Calculated properties

W3MoRu12 (Pmm2), neutral W vacancy (site 3 of 3), 32-atom cell, from the pure elements by HSE06 (remark: doubtful: it includes the strain energy of another functional's geometry) → E_form 3.99 eV
ordered InP₀.₂₅As₀.₂₅Sb₀.₅(112̄0) slab (P3m1), 4.4 Å film by HISS+SOC → CBM depth below vacuum 3.44 eV
VAg₂BaSe₂S₂ (C2) by SevenNet-l3i5 (machine-learned potential) → atomic volume 26.0 A^3/atom
ZnCuSn2O6 (R3) by LDA (remark: doubtful: it includes the strain energy of another functional's geometry) → energy relative to the composition-weighted average of ZnSnO₃ and CuSnO₃ in their R3̄ forms 8.135 meV per atom
silver orthothiophosphate (Ag₃PS₄) (Pmn2₁), Ir(P) center, 1 in 4 by r2SCAN+SOC → calculated largest Eg near the Fermi energy 0.708 eV, calculated energy of the lowest unoccupied state relative to the highest occupied state 0.708 eV [measured: undoped Ag3PS4 (Pmn21): optical gap = 2.43 eV (at room temperature, by diffuse reflectance)]
LuCuAs2 (P4/nmm), (100) surface, 5.7 Å film by HSE06 → DOS near EF (about ±0.2 eV) 0.290 states/eV per atom
magnesium aluminium oxide (MgAl₂O₄) (R3m) by GW (G₀W₀@HSE06) → calculated band gap 7.91 eV
ZrTi3Pt4Pd8 (I4/mmm) by PET-OMAD-S (machine-learned potential) → S-wave velocity of the polycrystalline material 2.741 km s⁻¹, ΘD (elastic) 370.4 K
ordered Hf₀.₅Zr₀.₅TiAs(1 0 0) slab (I4mm), 5.6 Å film by r2SCAN+SOC → work function Φ 3.77 eV
Y2OBr2, sheet by PBEsol → calculated largest Eg near the Fermi energy 1.760 eV, calculated energy of the lowest unoccupied state relative to the highest occupied state 0.000 eV
TiVCN (R3m) by r2SCAN+D3(BJ) → DOS near EF (about ±0.4 eV) 0.487 states/eV per atom
Fe₂HfBa₃O₉ (P3̄m1), neutral V(Ba) center (site 1 of 2), 30-atom cell, from the pure elements by r2SCAN (remark: doubtful: two programs disagree under PBEsol) → E_form 9.40 eV
Mg4RhNi (I422), neutral O interstitial, 24-atom cell, from the pure elements by LDA (remark: doubtful: it includes the strain energy of another functional's geometry) → E_form -4.23 eV
Mn₂CaSb₂(112̄0) slab (P3̄m1), 8.3 Å film by LDA (remark: not the ground state; doubtful: it includes the strain energy of another functional's geometry) → specific surface energy 0.93 J/m2
TaNb3Fe12 (Im-3m) by OFR2 (remark: doubtful: it includes the strain energy of another functional's geometry) → energy relative to the composition-weighted average of NbFe₃ and TaFe₃ in their Pm3̄m forms 0.036 meV per atom
Al₂Ga₃InAs₆ (C2) by AM05 → calculated largest Eg near the Fermi energy 0.773 eV, calculated energy of the lowest unoccupied state relative to the highest occupied state 0.773 eV
chalcopyrite copper gallium ditelluride, Co(Cu) center, 1 in 8 by PBEsol → cell spin magnetic moment 2 μ_B, maximum local spin moment 1.477 μ_B
Ru₆WTi₅(0 0 1) slab (Immm), 19.4 Å film by HSE06 (remark: doubtful: it includes the strain energy of another functional's geometry) → specific surface energy 2.61 J/m2
Pt₃VLa₂Si₄ (P4̄m2) by r2SCAN → lattice parameter a 4.264 Å, lattice parameter c 10.13 Å
InGa2AlAs4 (Pmm2), neutral As vacancy (next to 2 Al and 2 In), 32-atom cell by LDA (remark: doubtful: the moment doesn't fit the electron count, so bands are partly filled on this k-mesh) → calculated energy of the lowest unoccupied state relative to the highest occupied state 0.000 eV
Ag2Al2S3Te (C2) by PET-MAD-S 1.6 (machine-learned potential) → atomic volume 23.3 A^3/atom
ordered In₀.₄Al₀.₆P (I4̄m2), Sn(P) center (next to 4 In), 1 in 25 by DD-RSH-CAM → calculated largest Eg near the Fermi energy 1.254 eV, calculated energy of the lowest unoccupied state relative to the highest occupied state 0.000 eV, cell spin magnetic moment 1 μ_B, maximum local spin moment 0.210 μ_B
Sc₂SbTe (R3m), neutral V(Sc) center (site 1 of 2), 28-atom cell, from the pure elements by r2SCAN → E_form 1.58 eV
Pt₃RuZr₂Si₄ (P4̄m2), Ta(Zr) center, 1 in 8 by r2SCAN → substitutional energy 1.99 eV